Compound; Symmetry; Case; Method; Remark; Volume [Å³/atom]; expt.
Sr2Sb2O2S3; C2/m; -; MACE-MPA-0 (machine-learned potential); -; 22.6; -
Sc2NO; C2/m; -; DFT (r2SCAN); -; 11.2; -
Ge3Si6C; Cm; -1.5% uniaxial strain along [001]; BEEF-vdW; -; 19.1; -
ordered CdS0.6Se0.4; I-4m2; +2% uniaxial strain along [001]; Stillinger-Weber (force field); -; 26.2; -
PdSe2F; C222_1; +1% uniaxial strain along [100]; r²SCAN+rVV10; -; 18.8; -
Sc2ZrIn; P4/mmm; -1% biaxial strain in the (001) plane; DFT-PBEsol; -; 22.2; -
Sr2Mg2PdPtSi4; C222; -; r²SCAN+SOC; -; 19.5; -
CdHg3SeS2Te; Cm; -; DFT (r2SCAN); -; 29.0; -
AlPS2Se2; C2; -; DFT (LDA); -; 22.7; -
ordered Si0.3Ge0.7; R3m; -; DFT (r2SCAN); -; 21.9; -
Ru4Al3Ge; P4/mmm; -; PET-OMat-S (machine-learned potential); -; 13.6; -
MgPt2Sn; I4/mmm; -; r²SCAN+SOC; -; 16.8; -
CaRhNi; Imma; -; DFT-PBEsol; -; 15.9; -
ScCuSn; P6_3mc; -; hybrid DFT (HSE06); -; 19.2; -
Zr2MoCN; C2; -; MACE-MPA-0 (machine-learned potential); -; 13.6; -
Ca2Cd3Se4Te; Cm; -; hybrid DFT (HSE06); -; 25.5; -
ordered AuAlS0.5Se1.5; C2; -; DFT-PBEsol; -; 22.4; -
Co3Ni5; P2/m; -; HISS; doubtful: the cell isn't fully relaxed; 12.3; -
wurtzite cadmium sulfide; P6_3mc; +2% uniaxial strain along [0001]; PET-OMat-S (machine-learned potential); -; 26.4; unstrained CdS (P63mc): volume = 25.12 Å³/atom (diffraction)
TiGeO4; Cmmm; at 15 GPa; PET-OMat-S (machine-learned potential); -; 9.6; -
WAl; Pmma; -; r²SCAN+D3(BJ); -; 15.1; -
Mg2SiO4; Cmc21; at 20 GPa; rigid-ion Morse (force field); -; 8.4; Mg2SiO4 (Pnma) at ambient pressure: volume = 10.37 Å³/atom (diffraction)
In2C3N6; C2/m; +1.5% uniaxial strain along [100]; r²SCAN+D4; -; 11.5; -
Ba2PdGe; R3m; -; hybrid DFT (HSE06); -; 40.2; -